Compound	Symmetry	Case	Functional	Remark	Result	expt.
L1₀-ordered AgAu	-	under uniaxial strain of +1% in the [100] direction	r²SCAN	-	density of states within about 0.2 eV of the Fermi level 0.272 states/eV per atom; mean Fermi velocity 12.90 10⁵ m/s; energy relative to the unstrained cell 0.299 meV/atom; uniaxial stress, positive in tension 0.531 GPa	-
rhombohedral AlO3Sc	No. 161	-	rSCAN	doubtful	electron effective mass 2.79 electron masses	-
hexagonal NbP2Ta	No. 187	(0001) plane strained biaxially by +0.75%	GGA-PBEsol	doubtful	density of states within about 0.2 eV of the Fermi level 0.181 states/eV per atom	-
MgCdZnO3	Cm	at 12 GPa	GGA-PBEsol	-	electron effective mass 0.19 electron masses	-
Gd2Cu6As5	I4/mmm	-	PBE+U	-	magnetic moment 1.10 μB per atom	-
orthorhombic Cd2CrO4	No. 69	-	r²SCAN	not the ground state; doubtful: it includes the strain energy of another functional's geometry	formation energy -1.46 eV per atom	-
monoclinic GeN4Si2	No. 9	under uniaxial strain of -2% in the [001] direction	GGA-PBEsol	-	electron effective mass 0.52 electron masses	-
cubic CdMnSm4	No. 216	-	GGA-PBE	-	formation energy -0.04 eV per atom	-
BaSr3	Fm-3m	-	GGA-PBE	-	elastic constant C44 15.43 GPa; Poisson's ratio (Hill average) 0.237	-
Ge3Si	P3m1	-0.5% uniaxial strain along [0001]	HSE	-	calculated smallest direct gap 0.581 eV	-
C54-Si2Ti	-	under uniaxial strain of +1% in the [001] direction	GGA-PBEsol	-	longest distance from Ti to its first shell of neighbours 2.756 Å; mean transverse strain -0.143 %	-
ZnCdTe2	P4/mmm	-	GGA-PBEsol	-	formation energy -0.17 eV per atom	-
stannite Cu2MnSe4Sn	-	-	GGA-PBE	-	magnetic moment 0.59 μB per atom	-
monoclinic C2Se2Zn	No. 7	-	MS2	doubtful: the gap is so narrow that the bands may be crossed or inverted	calculated smallest direct gap 0.224 eV	-
monoclinic Al2CoNi	No. 4	-	r2SCAN+rVV10	-	density of states within about 0.2 eV of the Fermi level 0.736 states/eV per atom	-
NbNO	I41md	-	rSCAN	doubtful: it includes the strain energy of another functional's geometry	formation energy -1.97 eV per atom	-
tetragonal Li2NbO6V	No. 83	-	GGA-PBEsol	-	formation energy -2.35 eV per atom	-
HfSSe	-	sheet, +2.4% biaxial strain in its plane	PET-OMat-S (machine-learned potential)	-	energy relative to the unstrained cell 12.28 meV/atom; mean in-plane stress, positive in tension 1.944 N/m	-
trigonal CSSc2	No. 156	(0001) plane strained biaxially by -2.25%	PET-OMat-S (machine-learned potential)	-	volume 19.6 Å³ per atom	-
tetragonal LuNi4P2	No. 136	(100) plane strained biaxially by +0.75%	MACE-MPA-0 (machine-learned potential)	-	volume 12.8 Å³ per atom	-
wurtzite GaN	No. 186	(11-20) plane strained biaxially by +2.4%	GGA-PBEsol	-	volume 11.8 Å³ per atom	unstrained GaN (P63mc): volume = 11.52 Å³/atom (diffraction)
trigonal N3Nb2Si	No. 164	(0001) plane strained biaxially by -3.6%	GGA-PBE	-	density of states within about 0.4 eV of the Fermi level 0.292 states/eV per atom; energy relative to the unstrained cell 56.80 meV/atom; mean in-plane stress, positive in tension -27.56 GPa	-
MgZn2O3	Cm	+1.6% uniaxial strain along [100]	GGA-PBE	doubtful: the differences between the cells may be largely numerical noise or rounding	electron effective mass 0.23 electron masses	-
monoclinic Ag4CdO4Sr	No. 5	-	GGA-PBE	-	electron effective mass 0.50 electron masses	-